TiNb3C2P2 (P3m1), (11-20) surface, 6.5 Å film | r²SCAN+SOC | work function φ: 4.12 eV
AgBr6Ca2Na (R3), In_Ca (site 1 of 2), 1 out of 6 | vdW-DF-C09 | calculated widest gap in the density of states around EF: 2.077 eV | calculated HOMO-LUMO gap: 0.184 eV
ordered GaP0.75Sb0.25(100) surface (I-42m), t_film = 11.2 Å | DFT (PBEsol) | avg. NN distance rNN: 2.385 Å | z_max − z_min of the slab's atomic positions: 8.859 Å | shortest interatomic distance d_min: 2.332 Å
Cs2F6NaW (Fm-3m), v_Cs^0, 30-site supercell, all Δμ = 0 relative to the elemental phases | DFT (PBEsol) | E_f: 0.88 eV
Cs5F4Cl (C2/m) | HISS (remark: doubtful) | mh* (harmonic average over directions): 6.256 mₑ
MoSTe3Ti (P3m1), Ta_Ti, 1 out of 4 | DFT (r2SCAN) (remark: doubtful: it includes the strain energy of another functional's geometry) | ΔE_sub: 1.04 eV
N7Nb2Ti3W2 (P3m1) | DFT (r2SCAN) | density of states within about 0.4 eV of the Fermi energy: 0.359 states/eV per atom
InMn (P4/mmm) | DFT (r2SCAN) (remark: doubtful) | isotropic shear modulus μ (Hill approximation): 35.34 GPa | E_VRH: 85.47 GPa | c11: 90.32 GPa | c12: 36.12 GPa | c13: 26.30 GPa | c33: 84.18 GPa
Fe2O14P4Pb (P-1), Pb_Fe^0 (site 2 of 2), 42-site supercell, all Δμ = 0 relative to the elemental phases | DFT (PBEsol) (remark: not the ground state) | E_f: 1.68 eV
Bi2MnS4 (I4_1/amd), Cd_Bi, 1 out of 8 | PBEsol+DMFT | largest screened d-shell local moment in the paramagnetic phase: 4.590 μ_B | largest instantaneous d-electron local moment: 4.639 μ_B
BaCu2Al (R-3m), (10-10) surface, 12.3 Å film | DFT (r2SCAN) (remark: doubtful) | density of states within about 0.2 eV of the Fermi energy: 0.494 states/eV per atom
NiTi2 (I4/mcm) | SevenNet-0 (machine-learned potential) | average volume per atom: 14.9 A^3/atom; vs experimental value: NiTi2 (Fd-3m): volume 14.94 Å³/atom (diffraction)
PdSn3Sr (I4mm) | DFT (PBEsol) | density of states within about 0.4 eV of the Fermi energy: 0.321 states/eV per atom
ordered MoS0.5Se1.5 (Pmm2), Fe_Mo (site 3 of 4), 1 out of 8 | RS-DDH (remark: doubtful) | calculated widest gap in the density of states around EF: 0.229 eV | calculated HOMO-LUMO gap: 0.229 eV
Al5Co4Ni(110) surface (P4/mmm), t_film = 4.0 Å | DFT (r2SCAN) | density of states within about 0.2 eV of the Fermi energy: 0.920 states/eV per atom
ordered Mg0.25Zn0.75Pd (P4/mmm), Pd_Zn^0 (site 2 of 3), 32-atom supercell | DFT (PBEsol) | density of states within about 0.4 eV of the Fermi energy: 0.217 states/eV per atom
Al2AuZr2 (P4/mbm), Pt_Au, 1 out of 8 | DFT (r2SCAN) | density of states within about 0.4 eV of the Fermi energy: 0.379 states/eV per atom
CoHfSi (Pnma), Cd_Hf, 1 out of 8 | DFT (r2SCAN) | ΔE_sub: 2.89 eV
Cu2V(11-20) surface (P6/mmm), t_film = 8.3 Å | OFR2 | density of states within about 0.2 eV of the Fermi energy: 1.066 states/eV per atom
Cu2GeHgS2Te2(110) surface (Fmm2), t_film = 5.8 Å | DFT (PBEsol) | E_vac − E_CBM: 5.06 eV
Mn8Co (I4/mmm), (100) surface, 11.0 Å film | DFT (PBEsol) (remark: doubtful) | net spin moment: 0.02 μB per atom
hexagonal B2Hf(10-11) surface, t_film = 14.9 Å | DFT (r2SCAN) | avg. NN distance rNN: 2.017 Å | z_max − z_min of the slab's atomic positions: 13.35 Å | shortest interatomic distance d_min: 1.766 Å
C6Nb2Ta3Ti (P-1) | DFT (r2SCAN) | cell parameter a: 3.147 Å | lattice constant b: 5.448 Å | unit cell dimension c: 8.324 Å
Fe2Hf3Si4(010) surface (C2/m), t_film = 5.8 Å | DFT (r2SCAN) | net spin moment: 0.52 μB per atom